Computed values

Cu₂TeSe (No. 187), -3% biaxial strain parallel to (0001), zero out-of-plane strain
functional: PBE
density of states N(E) averaged over approximately EF ± 0.2 eV: 0.535 states/eV per atom
strain energy per atom: 21.30 meV/atom
avg. in-plane stress (+ = tension): -6.423 GPa

HfTiSiGe (Pm), -2% biaxial strain in the (001) plane
functional: PBEsol
a: 5.066 Å
cell length b: 3.604 Å
cell parameter along the c axis: 7.380 Å
crystallographic density Dx: 8.563 g cm⁻³
⟨dNN⟩: 2.514 Å
min. Hf–1NN distance: 2.582 Å

Mg₃ZnO₄ (No. 65), uniaxial [010] strain of -2.4%, laterally clamped
functional: PET-OMat-S (machine-learned potential)
minimum optical phonon frequency ω_min at the Γ point (imaginary modes negative): 147.4 1/cm

TaWS2Se2 (P3m1), -1.2% uniaxial strain along [1-100]
functional: PBE+D3(BJ)
a: 3.259 Å
cell parameter along the c axis: 24.81 Å
crystallographic density Dx: 8.474 g cm⁻³
⟨dNN⟩: 2.481 Å
min. W–1NN distance: 2.415 Å
largest W–ligand distance in the first coordination shell: 2.547 Å

rhombohedral LaFeO₃ (No. 167), pressurized to 2 GPa
functional: PBE
net magnetization: 0.00 μB/atom
experiment: LaFeO3 (orthorhombic perovskite, Pnma) at ambient pressure: saturation moment per atom 0.0088 μB (single crystal, in a saturating field, weak ferromagnetic moment of canted antiferromagnet)

Ag₂NiSn (No. 6), under biaxial strain of +2.4% in the (001) plane
functional: PBE
average volume per atom: 17.9 Å^3/atom

Hg₂SSe (No. 156), ε_[0001] = +0.5%, uniaxial
functional: Stillinger-Weber (force field)
strain energy per atom: 0.143 meV/atom
uniaxial stress (+ tensile, − compressive): 0.335 GPa

Zn2NBr, sheet, on the lattice of Zn2NCl
functional: PBE
remark: doubtful
electron affinity: 3.48 eV

Na4IrO4 (I4/m)
functional: PBE
a: 7.262 Å
cell parameter along the c axis: 4.762 Å
crystallographic density Dx: 4.605 g cm⁻³
⟨dNN⟩: 2.101 Å
experiment: a = 7.184, c = 4.725 Å (tetragonal, 300 K, powder XRD)

Al3As2Sb (I-4m2)
functional: r2SCAN
Debye temperature derived from elastic moduli: 362.4 K

Li6SiMoO8 (Pm), +1.5% biaxial strain in the (001) plane
functional: PBE
average volume per atom: 11.1 Å^3/atom

MnFeCo₃Ni₃ (No. 47)
functional: AM05
density of states N(E) averaged over approximately EF ± 0.2 eV: 1.260 states/eV per atom
DOS spin polarization near EF: 19.30 %
largest single-site spin moment (m_max): 2.583 μB

PbCdSTe (No. 123), pressurized to 2 GPa
functional: PBE
calculated E_gap: 0.00 eV

Hf9WCr3P (P63/mmc)
functional: PBE
ΔHf: -0.22 eV atom⁻¹

BaSrTi₂O₆ (No. 25)
functional: HSE06
calculated E_gap: 3.32 eV
experiment: Ba0.5Sr0.5TiO3 (alloy, Pm-3m): optical gap 3.05 eV (film, spin-coated at 5500 rpm on Si(100), annealed 850 C, reflectance Tauc plot)

Ti₂SiGe₃ (No. 5)
functional: PBE
average volume per atom: 15.6 Å^3/atom

ZrTiO₄ (No. 30)
functional: PBEsol
remark: doubtful
orientationally averaged effective hole mass (harmonic average): 2.915 m₀

ZnGeO₂ (No. 36)
functional: PBE
a: 4.344 Å
cell length b: 4.827 Å
cell parameter along the c axis: 9.355 Å
crystallographic density Dx: 5.757 g cm⁻³
⟨dNN⟩: 1.911 Å

AuAgIn (R3m)
functional: PET-OMAD-S (machine-learned potential)
average volume per atom: 18.7 Å^3/atom

WO2 (Pa-3)
functional: r2SCAN
calculated E_gap: 0.00 eV

SnZrF₆, freestanding sheet, -0.5% in-plane biaxial strain
functional: PET-OMat-S+D3(BJ) (machine-learned potential)
strain energy per atom: 0.260 meV/atom
average in-plane stress (tensile positive): -0.320 N/m

FeB₂SnO₆ (No. 2)
functional: PBE+U
largest single-site spin moment (m_max): 3.770 μB

Na2La2Si3O10 (I4/mmm), -1.6% biaxial strain in the (001) plane
functional: PBEsol
calculated E_gap: 2.62 eV

Ti₂SiGe (No. 187)
functional: rev-vdW-DF2
remark: doubtful: it includes the strain energy of another functional's geometry
ΔHf: -0.40 eV atom⁻¹